DFT results

Formula & Space group & Case & Method & Remark & Result & lab value \\
\hline
Al₂PtRu₂Ti & Cmmm & - & DFT-HSE06 & - & volume 13.8 Å³/atom & - \\
Ta2SiGe3 & C2 & - & DFT (LDA) & doubtful: it includes the strain energy of another functional's geometry & formation energy -0.31 eV/atom & - \\
TaPd2 & Immm & -2.25% uniaxial strain along [001], other dimensions held & HISS & - & density of states within about 0.2 eV of the Fermi level 0.414 states/eV per atom; mean Fermi velocity 5.855 10⁵ m/s; energy relative to the unstrained cell 9.842 meV/atom; uniaxial stress, positive in tension -9.315 GPa & - \\
Al₃Ir₂PtTi₃ & P6̄2m & - & DFT-HSE06 & - & volume 15.2 Å³/atom & - \\
germanium disulfide & Fdd2 & - & DFT-PBEsol & - & lattice constant a 11.00 Å; lattice constant b 22.55 Å; lattice constant c 7.975 Å; density 2.754 g/cm³; mean distance to the nearest neighbour 2.229 Å; shortest distance from S to its first shell of neighbours 2.228 Å & a = 11.66, b = 22.34, c = 6.86 Å (diffraction, on the paper's own axes), density = 3.01 g/cm³ (orthorhombic, 298 K) \\
Cs₄SeTe & P4/mmm & - & DFT-r2SCAN & - & volume 55.0 Å³/atom & - \\
Au₇Si & Fm3̄m & - & vdW-DF-cx & - & density of states within about 0.2 eV of the Fermi level 0.279 states/eV per atom & - \\
CuNi₂Sn & P6₃/mmc & - & HSEsol & - & calculated band gap 0.00 eV & - \\
AlSc₂Si₂ & Immm & - & HSEsol & - & density of states within about 0.2 eV of the Fermi level 0.349 states/eV per atom & - \\
YSeO3F & P21/m & +1.5% uniaxial strain along [100], other dimensions held & DFT-HSE06 & - & calculated band gap 5.57 eV & - \\
calcium orthostannate & Pbam & +3% (001) biaxial strain & HISS & - & volume 13.4 Å³/atom & unstrained Ca2SnO4 (Pbam): volume = 13.02 Å³/atom (diffraction) \\
BaGePdSi₂ & I4mm & - & OFR2 & - & formation energy -0.54 eV/atom & - \\